Calculated properties

formula  space group  system  functional  remark  calculated electronic band gap [eV]  measured
Sr3Sc4O9  R3  -  DD-RSH-CAM with spin-orbit coupling  -  6.26  -
Ca2Ti3O8  C2/m  -  DFT-HSE06  -  4.42  -
La3Pd2Cu9  Immm  -  r²SCAN+rVV10  -  0.00  -
Rb3Ca2F7  I4/mmm  -  DD-r²SCANH with spin-orbit coupling  -  11.82  -
HfMn2  P63/mmc  -  DFT-r2SCAN  -  0.00  -
Zn3MoN4  Pmn21  start: r²SCAN  GW (G0W0@r²SCAN)  -  3.33  -
FeSb2O6  P42/mnm  -  DFT-HSE06  -  0.46  -
Ba8Sr7RuO2(O2)15  P1  -  DFT-r2SCAN  -  0.66  -
CuZn3InS5  P1  -  DFT-HSE06  -  2.18  -
K3SbO4  P2/c  -  DFT-HSE06  -  3.72  -
Er3GeN2  P63/mmc  -  DFT-HSE06  4f levels left out  0.00  -
PbC2O4  P-1  -  DFT-HSE06  -  4.15  -
Ga14AlCrO24  P1  -  DFT-r2SCAN  -  2.10  -
Cd2ZnTe2Se  Cc  -  DFT-HSE06  -  1.61  -
LaGdO2  I41/amd  -  DFT-r2SCAN  -  0.00  -
Ga2AlTe3  C2/m  -  G0W0 with spin-orbit coupling  -  2.21  -
Li2SiO3  Cmc21  -  DFT-HSE06  -  7.23  -
Li5GeAs3  C2/m  non-spin-polarized  DFT-r2SCAN  -  0.81  -
Sr2CeO4  Pbam  -  DFT-HSE06  -  4.19  -
monoclinic FePO4  -  -  DFT-HSE06  -  4.19  -
SrICl  Pnma  -  G0W0 with spin-orbit coupling  -  5.91  -
CaAl2Si2-type BaCd2As2  P-3m1  -  DFT-HSE06  -  0.92  band gap = 0.73 eV (powder, photoluminescence)
TaVCo  Amm2  -  DFT-r2SCAN  -  0.00  -
LaCuSb2  P4/nmm  -  DFT-HSE06  -  0.00  band gap = 0 eV (a metal, no gap)
La2ZnO4  Pnma  -  r²SCANh  -  4.09  -
Ga2TeS2  Cc  -  DFT-HSE06  -  1.51  -
Nb2CBi2  R-3m  -  r²SCAN+D4  -  0.00  -
Be8Ge7CAs4P12  P1  -  r²SCANh  -  1.51  -
monoclinic Sr2SiO4  -  -  r²SCAN0  -  7.62  -
(C4H4N2)(C2I2)  P-1  -  DD-r²SCANH with spin-orbit coupling  -  4.39  -
Ba2CeMnO5  Cmc21  -  r²SCAN+U  -  1.18  -
CrSn15O32  Fmmm  -  B3LYP  -  2.76  -